DFT results

ordered Sn0.25Ge0.25Si0.5O2 in Cmm2, neutral Ge on the Si site (GeSi) (site 1 of 2), cell size N_atoms = 24 by PBEsol+D3(BJ) -> calculated widest gap near the Fermi level 2.348 eV, calculated gap between filled and empty levels 2.348 eV
ordered Ge0.5Si0.5O2 in P-421m, (1 0 0)-oriented surface, 4.3 Å thick layer by HSE06@PBE -> electron affinity 5.02 eV
cuprite Cu2O, (1 1 1)-oriented surface, 7.3 Å thick layer by DFT-LDA -> ionization energy 5.22 eV; vs observed: ionisation energy = 5.62 eV (cuprite, simple cubic, (111) face, 300 K, photoemission with 6 eV laser light)
ordered Sr0.5Ca0.5TiO3 in I-42m, Na substitutional on Ca (NaCa), 1/4 substitution by r2SCAN meta-GGA (remark: doubtful) -> net spin moment of the cell 0.328 μB, largest spin moment on one atom 0.024 μB
ordered AlSb0.5As0.5 in P-4m2 by HSE06@PBE -> calculated band gap 1.30 eV
Si3Ge2Sn in P3m1 by DFT (PBEsol) -> lowest optical phonon at the zone centre (negative if imaginary) 53.87 cm⁻¹
ordered Sn0.375Ge0.625 in Amm2 by RPBE -> density of states within about 0.4 eV of the Fermi level 0.098 states/eV per atom
MgCdS2 in P3m1, neutral Mg vacancy, 36-atom cell by DFT (PBEsol) (remark: doubtful: the moment doesn't fit the electron count, so bands are partly filled on this k-mesh) -> net spin moment of the cell 1.855 μB, largest spin moment on one atom 0.207 μB